DFT-r2SCAN predicts that Mn2O(SO4) (I41/amd) has a volume of 12.2 Å³ per atom. DFT-PBE predicts that intermetallic TiVRh4Ga2 (P4/mmm) has a volume of 14.2 Å³ per atom. DFT-r2SCAN predicts that europium vanadium oxide (Eu3V2O7) (I4/mmm) has a volume of 12.2 Å³ per atom. DFT-r2SCAN gives bismuth osmium oxide (BiOsO4) (C2/c) a volume of 12.7 Å³ per atom. As measured, KAu3Sn3 (Pmmn) has a volume of 23.64 Å³/atom (293 K, diffraction). DFT-PBE predicts that KAu3Sn3 (Pmmn) has a volume of 25.3 Å³ per atom. DFT-PBE gives BaZn(SeO3)2 (P21/m) a volume of 18.8 Å³ per atom. r²SCAN+U predicts that silver copper manganese oxide (Ag2CuMnO4) (P2/m) has a volume of 12.0 Å³ per atom. DFT-PBE predicts that thulium palladium antimonide (TmPd2Sb) (Fm-3m) has a volume of 19.4 Å³ per atom. DFT-r2SCAN gives rubidium sodium iridium fluoride (Rb2NaIrF6) (Fm-3m) a volume of 15.4 Å³ per atom. r²SCAN+U predicts that manganese chromium osmium oxide (Mn2CrOsO6) (R3) has a volume of 10.9 Å³ per atom. DFT-PBE gives intermetallic Hf3Pt15Sn2 (P4/mmm) a volume of 16.6 Å³ per atom. r²SCAN+U predicts that Cs3NiO2(O2)2 (C2) has a volume of 27.4 Å³ per atom. Experimentally, AgVO3 (C2/c) has a volume of 14.08 Å³/atom (diffraction). DFT-PBE gives silver vanadium trioxide (AgVO3) (Cmmm) a volume of 57.9 Å³ per atom. DFT-r2SCAN gives Ca2Be3O5 (P-421m) a volume of 11.2 Å³ per atom. r²SCANh gives rubidium actinium tin oxide (RbAcSn2O6) (P4/mmm) a volume of 13.7 Å³ per atom. DFT-r2SCAN predicts that potassium strontium iridium germanide (KSrIr4Ge4) (P4/mmm) has a volume of 19.8 Å³ per atom. DFT-r2SCAN gives copper zinc antimonide (Cu3ZnSb2) (P-4m2) a volume of 16.9 Å³ per atom. r²SCAN+rVV10 gives YO(OH) (Pca21) a volume of 10.6 Å³ per atom. Measurements on Cr2ReO6 (P42/mnm) find a volume of 10.22 Å³/atom (diffraction). r²SCAN+rVV10 predicts that Cr2ReO6 (P42/mnm) has a volume of 10.1 Å³ per atom. DFT-r2SCAN gives Sr2TaSbO6 (I4/m) a volume of 14.4 Å³ per atom. r²SCAN+rVV10 gives Tl2MgHfS4 (C2/c) a volume of 22.8 Å³ per atom. DFT-r2SCAN gives rubidium gadolinium oxide (Rb17Gd5O16) (Cm) a volume of 24.6 Å³ per atom. DFT-r2SCAN gives intermetallic BaRh3Pb2 (P6/mmm) a volume of 22.7 Å³ per atom. DFT-r2SCAN predicts that Co6PdPt (P63/mmc) has a volume of 12.0 Å³ per atom. r²SCANh predicts that calcium holmium sulfide (CaHo2S4) (Pnma) has a volume of 23.4 Å³ per atom. DFT-r2SCAN predicts that technetium gallium carbide (Tc2GaC) (P63/mmc) has a volume of 12.5 Å³ per atom. DFT-PBE gives sodium tungsten oxide (Na4WO5) (C2/c) a volume of 13.3 Å³ per atom. DFT-HSE06 predicts that potassium bismuth telluride (KBiTe2) (R-3m) has a volume of 37.0 Å³ per atom. DFT-r2SCAN gives NH4I7 (R3m) a volume of 52.5 Å³ per atom. r²SCAN+U gives barium hafnium zirconium oxide (Ba2HfZrO6) (Fm-3m) a volume of 14.7 Å³ per atom. DFT-r2SCAN gives Na3CrO4 (I-42m) a volume of 14.5 Å³ per atom. DFT-HSE06 predicts that SiB2O5 (C2) has a volume of 14.6 Å³ per atom.